First-principles data

LuLaC2 (R-3m) was studied in SevenNet-l3i5 (machine-learned potential), where its cell volume per atom equals 17.5 Å³ per atom.

Within DFT-r2SCAN, Ba4PBiO (I4mm, no. 107) (+0.75% shear strain between [100] and [001]) is found to have a strain energy Es of 0.101 meV per atom and a shear stress component of 0.123 GPa.

YMgNO (P4/mmm, no. 123) was studied in DFT (LDA), where its formation enthalpy equals -2.41 eV per atom.

Within DFT (LDA), Bi2Se5 (C2/m, no. 12) is found to have a lowest zone-center optical phonon frequency (negative if imaginary) of -42.35 cm⁻¹.

Within DFT-PBEsol, CdZn3W4O16 (P2) (+2% biaxial strain in the (100) plane, other dimensions held) is found to have a lowest zone-center optical phonon frequency (negative if imaginary) of 59.44 cm⁻¹, an average high-frequency dielectric constant of 5.219 and a n∞ (orientational average) of 2.284.

YB2C2 (P4/mbm, no. 127) (on the lattice of LaB2C2) was studied in DFT-PBEsol, where its ρph(300 K) in the ab plane equals 27.41 uOhm cm, its phonon-induced electrical resistivity in the c direction at room temperature equals 32.52 uOhm cm, its electron-phonon coupling constant λ equals 0.701 and its electron mean free path (EMFP) at room temperature equals 5.698 nm. When unstrained YB2C2 (P4/mbm) is measured, the electron–phonon coupling constant is 0.4 (polycrystal, by McMillan's formula, McMillan formula with Tc = 1.0 K).

Within DFT-r2SCAN, LuLiC2O6 (R-3, no. 148) (remark: without LO-TO splitting) is found to have a highest phonon wavenumber at q = 0 (without LO–TO splitting) of 1448 cm⁻¹.

MnFeAl (P4/nmm) was studied in DFT-HSE06 (remark: doubtful), where its cell volume per atom equals 14.5 Å³ per atom.

Within DFT-HSE06, rock-salt TiN (-1% biaxial strain in the (111) plane) is found to have a DOS within ~0.2 eV of EF of 0.316 states/eV per atom, a Fermi velocity averaged over the Fermi surface of 9.317 10⁵ m/s, a strain energy Es of 3.816 meV per atom and an average of the two in-plane principal stresses (tension taken as positive) of -6.598 GPa.

MoTeS4 (P2/m, no. 10) (+2% biaxial strain in the (100) plane) was studied in HSEsol, where its maximum local spin moment equals 1.870 Bohr magnetons.

ZrAg3NaSe4 (P-43m, no. 215) was studied in WC, where its average electron effective mass equals 0.25 m_e.

Within PET-OMat-S (machine-learned potential), Fe3TiZr2 (R-3m, no. 166) is found to have a G_VRH of 45.83 GPa, an aggregate Young's modulus Y (VRH) of 122.5 GPa, an elastic constant C11 of 220.5 GPa, an elastic constant C12 of 88.36 GPa, an elastic constant C13 of 86.08 GPa and an elastic constant C33 of 169.0 GPa.

Ga2Pd2Lu (I4/mmm, no. 139) was studied in DFT-PBEsol (remark: doubtful: the cell is unstable against strain in DFT), where its elastic constant C11 equals 107.5 GPa, its elastic constant C12 equals 128.4 GPa, its elastic constant C13 equals 112.1 GPa, its elastic constant C33 equals 182.3 GPa and its elastic constant C44 equals 44.26 GPa.

Within PET-OMAD-S (machine-learned potential), SnSi9 (I-4, no. 82) is found to have a compression modulus of 81 GPa.

InPO4 (Cmmm, no. 65) (+3.6% shear strain between [010] and [100]) was studied in SevenNet-l3i5 (machine-learned potential) (remark: without LO-TO splitting), where its highest phonon wavenumber at q = 0 (without LO–TO splitting) equals 796 cm⁻¹.

In4P3As (P3m1, no. 156) was studied in PET-OMat-S (machine-learned potential), where its lowest zone-center optical phonon frequency (negative if imaginary) equals 38.85 cm⁻¹, its direction-averaged lattice contribution to the thermal conductivity at room temperature equals 31.51 W/mK, its lattice thermal conductivity perpendicular to the c axis at room temperature equals 33.32 W/mK, its lattice thermal conductivity κL along c at room temperature equals 27.88 W/mK and its isotropic average of the lattice thermal conductivity tensor at room temperature in the absence of isotopic disorder equals 31.60 W/mK.

Within SCAN, RbPtO6I (P312) (+1.6% biaxial strain in the (11-20) plane) is found to have a calculated bandgap energy of 2.52 eV.

Pt3Ir5 (P4/mmm, no. 123) was studied in DFT-PBEsol, where its calculated bandgap energy equals 0.00 eV.

IrV7 (I4/mmm, no. 139) was studied in DFT-PBEsol, where its cell volume per atom equals 12.9 Å³ per atom.

ZnMg4O5 (I4/mmm, no. 139) (-1.2% biaxial strain in the (001) plane) was studied in PET-OMat-S+D3(BJ) (machine-learned potential), where its direction-averaged lattice contribution to the thermal conductivity at room temperature equals 22.32 W/mK, its lattice thermal conductivity perpendicular to the c axis at room temperature equals 25.98 W/mK and its isotropic average of the lattice thermal conductivity tensor at room temperature in the absence of isotopic disorder equals 23.53 W/mK.

AlBNP (Pmc21, no. 26) (+3% biaxial strain in the (001) plane) was studied in HSE12s, where its calculated min. direct gap equals 1.316 eV.

Within r2SCAN+rVV10, Ti2S3Te (P3m1, no. 156) is found to have a lowest zone-center optical phonon frequency (negative if imaginary) of 31.43 cm⁻¹.

Within HISS, Mo4TiNb (P3m1, no. 156) is found to have a cell volume per atom of 15.7 Å³ per atom.

AgCo3C (Pm-3m, no. 221) was studied in DFT-r2SCAN (remark: doubtful), where its compression modulus equals 191 GPa.